Simulation summary

With r2SCAN, we obtain for tetragonal LaC2 a density of states within about 0.2 eV of the Fermi energy of 0.315 states/eV per atom, an average Fermi velocity of 7.709 10⁵ m/s, a Drude plasma energy ħω_p averaged over directions of 5.917 eV, an in-plane Drude plasma frequency of 5.411 eV, a c-axis Drude plasma frequency of 6.816 eV and a product of resistivity and electron mean free path, averaged over directions of 12.27 10⁻¹⁶ Ω m².

Calculations on IrO2 (P42/mnm) (at 3 GPa) with PBE yield a density of states within about 0.2 eV of the Fermi energy of 0.507 states/eV per atom.

With r2SCAN, we obtain for body-centered tetragonal In ((110) in-plane biaxial strain of +0.5%) a density of states within about 0.2 eV of the Fermi energy of 0.418 states/eV per atom, an average Fermi velocity of 15.89 10⁵ m/s, a Drude plasma energy ħω_p averaged over directions of 10.79 eV, a product of resistivity and electron mean free path, averaged over directions of 7.141 10⁻¹⁶ Ω m² and an average in-plane stress (tensile positive) of 0.041 GPa. Experimentally, unstrained In (I4/mmm) has a plasma energy of 10.9 eV (unrestricted Drude plus two-Lorentz fit).

With revPBE, we obtain for 211 MAX phase Nb2AlC (6 GPa) a density of states within about 0.2 eV of the Fermi energy of 0.374 states/eV per atom.